First-principles data

Calculations on trigonal RbKAu2Se2 (P-3m1) with LDA yield an atomic volume of 26.6 Å^3/atom.

With PBEsol, we obtain for In5As3SO2 (Pmm2) (-1.6% uniaxial strain along [100]) an atomic volume of 25.9 Å^3/atom.

Calculations on cubic PbTiF6 (Fm-3m) with HSEsol yield an atomic volume of 19.8 Å^3/atom.

With SevenNet-l3i5+D3(BJ) (machine-learned potential), we obtain for rhombohedral MgCd5S6 (R3) an atomic volume of 24.7 Å^3/atom.

With LDA, we obtain for Sn2PtS3Se3 (Cm) (remark: doubtful: it relaxed to a cell whose proportions differ from the given one's by over 8%) an atomic volume of 21.6 Å^3/atom.

With rev-vdW-DF2, we obtain for trigonal HfSnSSe3 (P3m1) (at 4 GPa) an atomic volume of 22.6 Å^3/atom.

Calculations on Hf3ZrS5Te3 (P3m1) with r2SCAN+D3(BJ) yield an atomic volume of 25.4 Å^3/atom.

Calculations on rhombohedral Lu3MoO6 (R-3) with PBEsol yield an atomic volume of 13.2 Å^3/atom.

Calculations on monoclinic Cu2Sc2STe3 (C2) (+1.5% biaxial strain in the (100) plane) with r2SCANh+SOC yield an atomic volume of 23.9 Å^3/atom.

Calculations on RuNiGe (P4/nmm) with r2SCAN yield an atomic volume of 13.1 Å^3/atom.

Experimentally, CsGaTe2 (C2/c) has a volume of 38.40 Å³/atom (diffraction). Calculations on triclinic CsGaTe2 (P-1) with PBEsol yield an atomic volume of 39.7 Å^3/atom.

Calculations on rhombohedral Mg5ZnTe3Se3 (R3) with PBEsol yield an atomic volume of 28.8 Å^3/atom.

Calculations on orthorhombic Mg4S2SeTe (Amm2) with WC yield an atomic volume of 25.9 Å^3/atom.

Calculations on tetragonal In2GaBi3 (I-4m2) with LDA yield an atomic volume of 34.5 Å^3/atom.

With r2SCAN, we obtain for monoclinic PbZn3Se2Te2 (Cm) an atomic volume of 29.2 Å^3/atom.

Calculations on rhombohedral SrCaAsI (R3m) with HSE06 yield an atomic volume of 33.7 Å^3/atom.